Simulation summary

BaSrAsBr [R3m, rhombohedral] was studied in DSH, where its calculated direct gap E_g,dir equals 2.611 eV.

Within HSE, B8 magnesium telluride (applied [11̄00]–[112̄0] shear of +3%) is found to have a calculated direct gap E_g,dir of 2.703 eV. As measured, unstrained MgTe (zincblende, F-43m) has a band gap of 3.4 eV (direct, low temperature).

Within HSE, Ba₂Cu₂STeSe [Cm, monoclinic] (biaxially strained by -1% in the (001) plane) is found to have a calculated direct gap E_g,dir of 1.841 eV, an energy difference ΔE with respect to the unstrained lattice of 1.139 meV per atom and a mean biaxial stress (tension positive) of -0.706 GPa.

Within HSE, SrLaPSe [R3m, rhombohedral] (biaxially strained by +0.8% in the (0001) plane) is found to have a calculated direct gap E_g,dir of 1.942 eV.

Ca4SeS5 [Cm] was studied in GGA-PBEsol, where its calculated direct gap E_g,dir equals 1.376 eV.

AgAlSnS4 [I-4] was studied in HSE, where its calculated direct gap E_g,dir equals 2.859 eV.

Within DFT-LDA, chalcopyrite copper gallium sulfide [I4̄2d, tetragonal] is found to have a calculated direct gap E_g,dir of 0.822 eV. Experiment gives it a band gap of 2.44 eV (chalcopyrite).

magnesium silicon nitride [P3m1, trigonal] was studied in HSEsol, where its calculated direct gap E_g,dir equals 2.925 eV. As measured, MgSiN2 (Pna21) has a smallest direct gap of 6.35 eV (film, optical transmittance).

Within HSE06+D3, PH₂F₃ [Cmcm, orthorhombic] (external pressure of 2 GPa) is found to have a calculated direct gap E_g,dir of 8.465 eV.

chalcopyrite LiInS2 [I-42d] was studied in DFT-LDA, where its calculated direct gap E_g,dir equals 2.040 eV. Experimentally, LiInS2 (orthorhombic wurtzite-type (beta-NaFeO2 type), Pna21) has a band gap of 3.57 eV (single crystal, 300 K, optical absorption edge).

ZrSn₃S₈ [R3̄m, rhombohedral] (with the lattice vectors of ZrSn₃Se₈) was studied in MS-B86bl, where its calculated direct gap E_g,dir equals 0.866 eV.

Within HSEsol, InAl₃Ga₂N₆ [Cm, monoclinic] is found to have a calculated direct gap E_g,dir of 3.676 eV.